Simulation summary

AM05 predicts that Ga$_3$AlSb$_4$ in Cc, monoclinic has a calculated energy gap of 0.36 eV. PBEsol0 predicts that HfSnS$_2$Se$_2$ in P3m1, trigonal (-4.5% biaxial (0001) strain at constant perpendicular cell length) has a calculated energy gap of 1.41 eV. PBE+D3(BJ) gives SiO$_2$ in Pna2$_1$, orthorhombic (-3% equibiaxial strain in (001)) a calculated energy gap of 5.70 eV. In the lab, unstrained SiO2 (α-quartz, P3121) shows a band gap of 8.9 eV. AM05 predicts that MgHgZnTe3 in Cm has a calculated energy gap of 0.68 eV. PBE predicts that a two-dimensional (2D) nanosheet of Sb$_2$Te$_2$Se has a calculated energy gap of 0.91 eV. r2SCAN gives MoWO$_6$ in P4mm, tetragonal (+0.75% equibiaxial strain in (001)) a calculated energy gap of 0.46 eV. PBE predicts that TlPb in R$\bar{3}$m, rhombohedral has a calculated energy gap of 0.00 eV. HSE03 gives CuFeOTe in P3m1 (remark: not the ground state) a calculated energy gap of 0.00 eV. HSE06@PBE gives Pb2ZrSnO6 in Fm-3m (at 2.5 GPa) a calculated energy gap of 3.67 eV. HSE06@PBE gives a two-dimensional (2D) nanosheet of WMoS$_2$Se$_2$ (+2.25% in-plane biaxial strain) a calculated energy gap of 1.72 eV. HSE06 gives hexagonal Li3Sb in P63/mmc a calculated energy gap of 1.03 eV. In experiments on it, the band gap is 1.0 eV (hexagonal, n-type photocathode). HSE06 gives MgZn$_3$S$_4$ in R$\bar{3}$m, rhombohedral a calculated energy gap of 1.35 eV. When Zn0.75Mg0.25S (alloy, P63mc) is measured, the band gap is 3.95 eV (film, 300 K, optical transmission). GW (G₀W₀@PBE) gives 3R-MoSSe in R3m a calculated energy gap of 1.06 eV. Experimentally, MoSSe (P3m1) has an optical gap of 1.78 eV (film, 1 layer, 0 K, photoluminescence of the neutral exciton). HSEsol gives BaCaTi$_2$O$_6$ in P4/mmm, tetragonal a calculated energy gap of 3.25 eV. LDA gives LaBiAl$_2$O$_6$ in I$\bar{4}$2m, tetragonal a calculated energy gap of 2.31 eV. PBE gives Sc$_5$AlN$_6$ in P31m, trigonal a calculated energy gap of 0.77 eV. GW (G₀W₀@PBEsol) gives AlGaN2 in P3m1 (at 3 GPa) a calculated energy gap of 4.18 eV. PBEsol gives PtNi$_3$Si$_4$ in R3, rhombohedral (under 12 GPa) a calculated energy gap of 0.00 eV. LDA gives CuInSb in I4mm a calculated energy gap of 0.00 eV. GW (G₀W₀@PBE) predicts that LaYAl$_2$O$_6$ in I$\bar{4}$2m, tetragonal has a calculated energy gap of 5.27 eV. PBE gives WP in P$\bar{6}$m2, hexagonal (under uniaxial strain of -2% in the [11$\bar{2}$0] direction) a calculated energy gap of 0.00 eV. In experiments on unstrained WP (B31, Pnma), the band gap is 0 eV (a metal, no gap). HSE06@PBE predicts that LaYO$_3$ in P3m1, trigonal (+0.75% equibiaxial strain in (10$\bar{1}$0)) has a calculated energy gap of 5.86 eV. r2SCAN gives HfZrO4 in R-3m (at 4.5 GPa) a calculated energy gap of 4.03 eV. WC gives Pb$_3$Cd$_2$Se$_5$ in C2/m, monoclinic (+1% equibiaxial strain in (001)) a calculated energy gap of 0.50 eV. HSE06@PBE gives SnGeSi$_2$O$_8$ in Pm, monoclinic (-2.25% biaxial (100) strain at constant perpendicular cell length) a calculated energy gap of 4.95 eV. PBE0@PBE gives Ge$_2$O$_3$H$_2$ in R$\bar{3}$, rhombohedral a calculated energy gap of 6.83 eV. PBEsol gives Ag$_4$SbAs in P4mm, tetragonal (under uniaxial strain of -3% in the [100] direction) a calculated energy gap of 0.00 eV. PBEsol gives a two-dimensional (2D) nanosheet of In$_2$TeSe a calculated energy gap of 1.13 eV. PBEsol predicts that Bi$_4$P$_2$Te$_5$Se in P3m1, trigonal (-2% equibiaxial strain in (10$\bar{1}$0)) has a calculated energy gap of 0.00 eV. PBE0@PBE predicts that Al$_3$In$_5$O$_{12}$ in P1, triclinic has a calculated energy gap of 3.91 eV. HSE06@PBE predicts that GeSi3O8 in P321 (P321 order with 12% unlike pairs) has a calculated energy gap of 5.92 eV. AM05 predicts that Nb$_3$W$_3$Co$_6$Ag in Cm, monoclinic has a calculated energy gap of 0.00 eV.